manganese phosphorus triselenide (MnPSe₃) in R3̄, no. 148, structure relaxed with r2SCAN+rVV10 | G0W0@HSE06 with spin-orbit coupling | theoretical energy gap 2.97 eV [expt.: band gap 2.29 eV (295 K, optical transmission)]
BiGdPd in F4̄3m, no. 216 | optB86b-vdW (remark: in its own antiferromagnetic order) | magnetic moment 0.00 μB/atom